Task: estimate the SevenNet-0 (machine-learned potential) result for Ru3Cd7 (Im-3m).
Answer: atomic volume 21.6 Å3/atom

Task: estimate the PET-OMat-S (machine-learned potential) result for Cd2Nb5 (I4/mmm).
Answer: atomic volume 19.4 Å3/atom

Q: What does HSE06 give for AlNiTlF6 (P312)?
A: The atomic volume is 15.8 Å3/atom.

Q: What does PET-MAD-S 1.6+D3(BJ) (machine-learned potential) give for C4H5IN2O (P-1) (at 8 GPa)?
A: The atomic volume is 8.8 Å3/atom.
As measured, C4H5IN2O (P-1) at ambient pressure has a volume of 12.42 Å³/atom (296 K, diffraction).